Calculated properties

| formula | space group | system | observed | method | remark | result |
|---|---|---|---|---|---|---|
| K2SnGeBr6 | #6 | - | - | DFT (r2SCAN) | - | calculated minimum direct band gap 3.153 eV |
| Si4GeSn3 | #8 | - | - | DFT (LDA) | - | E_f 0.17 eV per atom |
| NaCrSe2 | #166 | sheared by +1.5% between the [0001] and [1-100] axes | unstrained NaCrSe2 (R-3m): ordered moment 2.36 μB (for Cr, powder neutron diffraction) | PW91 | - | highest spin magnetic moment among all atomic sites 3.033 μ_B; total energy per atom referenced to zero strain 0.373 meV atom⁻¹; shearing stress 0.376 GPa |
| WMo3Te8 | Imm2 | - | - | DFT (r2SCAN) | doubtful: it includes the strain energy of another functional's geometry | E_f -0.23 eV per atom |
| Ni4SiGe3 | #31 | - | - | vdW-DF-cx | doubtful: it includes the strain energy of another functional's geometry | E_f -0.31 eV per atom |
| perite PbBiO2Cl | - | - | optical gap 2.45 eV (at an unstated temperature, by diffuse reflectance, on a powder) | DFT (r2SCAN) | - | calculated bandgap energy 2.53 eV |
| cubic ZrO2 | Fm-3m | - | ZrO2 (monoclinic, P21/c): highest zone-centre phonon 757 cm⁻¹ (highest Raman-active mode, Raman spectroscopy) | DFT-PBE | without LO-TO splitting | highest Γ-point phonon frequency 546 cm⁻¹ |
| SnGeSeTe | #6 | ε_[010] = +0.8%, uniaxial | - | rev-vdW-DF2 | - | longest Te bond length in the first coordination shell 3.512 Å; mean ε_trans -0.308 % |